r2SCAN+D4 predicts that a neutral missing Cd atom (site 5 of 6) in MgCd3S3Te in No. 8 (relative to the pure elements, supercell of 32 atoms) has a defect formation energy of 3.7 eV. HSE06+D3(BJ) gives a neutral Cu interstitial in PbCdBr2I2 in C2/m (36-atom cell) a calculated widest gap near the Fermi level of 2.856 eV and a calculated gap between filled and empty levels of 0.000 eV. WC gives SrCaSe2S2 in Pnc2 a calculated band gap of 0.8 eV. EV93 gives the (11-20) surface plane of TlSbTeO6 in No. 149 (5.3 Å thin film) an ionization energy of 6.1 eV. r2SCAN meta-GGA gives UMnO4 in No. 74 a largest spin moment on one atom of 4.382 μB. DFT (PBEsol) predicts that a neutral Te interstitial in Ag2Te3Mo3O16 in C2 (24-atom cell) has a net spin moment of the cell of 4 μB. r2SCAN meta-GGA gives the (100) surface plane of PtNi4Cu4 in No. 139 (15.2 Å thin film) a net moment of 0.3 μB/atom. r2SCAN meta-GGA gives the (001) surface of RhAu8 in I4/mmm (6.1 Å film) a work function of 5.3 eV. rVV10 gives a neutral missing Sr atom in SrPb2O2Cl2 in No. 12 (28-atom supercell) a net spin moment of the cell of 2 μB and a largest spin moment on one atom of 0.258 μB. r2SCAN meta-GGA gives Fe substituting for Ni (next to 2 Cr, 8 Ni and 2 Sb) in CrNi6Sb in P4/mmm (1 in 24) a substitution energy of 0.5 eV. DFT-LDA predicts that the (010) surface plane of ScPb2BiO6 in No. 14 (8.8 Å thin film) has an electron affinity of 5.1 eV. SOGGA gives the (11-20) surface plane of Ba2NiCu in No. 160 (4.3 Å thin film) (remark: doubtful: it includes the strain energy of another functional's geometry) a surface energy of 0.6 J/m2. When undoped Zn2PN3 (Cmc21) is measured, the band gap is 4.2 eV (powder, N K-edge X-ray emission and absorption spectroscopy). DD-PBE0 gives a substitutional Hg impurity at the Zn site in wurtzite-derived Zn2PN3 (25% Hg doping) a calculated widest gap near the Fermi level of 3.018 eV and a calculated gap between filled and empty levels of 3.018 eV. BEEF-vdW predicts that the (001) surface plane of TaMoB in No. 63 (7.9 Å thin film) has a density of states within about 0.2 eV of the Fermi level of 0.710 states/eV per atom. vdW-DF3-opt2 gives Pd3Cu5 in No. 65 a density of states within about 0.4 eV of the Fermi level of 0.536 states/eV per atom. r2SCAN meta-GGA predicts that Cd substituting for In in MgRh3In2 in P4/mmm (1 in 8) has a substitution energy of 0.8 eV. HISS predicts that the (101) surface of Au2SiTe4 in I-42m (10.4 Å film) has a calculated band gap of 0.0 eV. r2SCAN+SOC predicts that Au in Im-3m has a density of states within about 0.4 eV of the Fermi level of 0.278 states/eV per atom. r2SCAN meta-GGA predicts that a neutral missing Ni atom (4-fold site) in La2Ni3IrGe4 in No. 99 (30-atom supercell) has a density of states within about 0.4 eV of the Fermi level of 0.599 states/eV per atom. HISS predicts that TiMo3Se2Te6 in No. 156 has a density of states within about 0.4 eV of the Fermi level of 0.104 states/eV per atom. HISS predicts that Mg2Cd3Se3Te2 in No. 160 has a calculated band gap of 1.5 eV. r2SCAN+SOC gives a neutral missing Al atom (site 2 of 3) in Ba2ZnGa3Al4 in No. 115 (30-atom supercell) a density of states within about 0.4 eV of the Fermi level of 0.299 states/eV per atom. DFT (PBEsol) predicts that the (11-20) surface plane of CdSnS2 in No. 186 (4.0 Å thin film) has a calculated smallest direct gap of 2.002 eV. r2SCAN meta-GGA predicts that the (110) surface plane of TiIrCoSi in No. 216 (4.2 Å thin film) (remark: not the ground state) has a mean distance to the nearest neighbour of 2.434 Å, a distance between the film's outermost nuclei of 2.353 Å and a shortest distance between two atoms of 2.419 Å.